[PBEsol] zinc-blende OZn (remark: without LO-TO splitting): maximum zone-center phonon frequency (no LO-TO splitting) = 386 cm^-1 [observed: OZn (P63mc): highest zone-centre phonon 552 cm⁻¹ (the silent B1 mode, at 10 K, by inelastic neutron scattering, on a single crystal)]